[AM05] LiAgF (P2/m, No. 10), 1/1 superlattice: volume = 13.2 Å³ per atom
[r2SCAN+SOC] ordered ThNBr0.5Cl0.5 (P21/m, No. 11), 2/2 superlattice: volume = 20.5 Å³ per atom
[PBE+D3(BJ)] 2H-tungsten(IV) selenide (P63/mmc, No. 194): volume = 19.8 Å³ per atom; vs expt.: volume = 20.15 Å³/atom (diffraction)
[PBEsol] HfVO4 (I-4m2, No. 119): volume = 12.2 Å³ per atom
[LDA] CaPbSn2F4I4 (P4mm, No. 99), 2/2 superlattice: volume = 23.8 Å³ per atom
[MACE-MPA-0 (machine-learned potential)] Ca4AsPO (I4mm, No. 107), 3/3 superlattice: volume = 22.8 Å³ per atom
[PBEsol] yttrium orthoniobate (P2/c, No. 13): volume = 12.0 Å³ per atom; vs expt.: YNbO4 (C2/c): volume = 12.22 Å³/atom (diffraction)
[PBE] ordered Cd0.5Zn0.25Hg0.25S0.5Se0.5 (P3m1, No. 156), 3/3 superlattice: volume = 26.6 Å³ per atom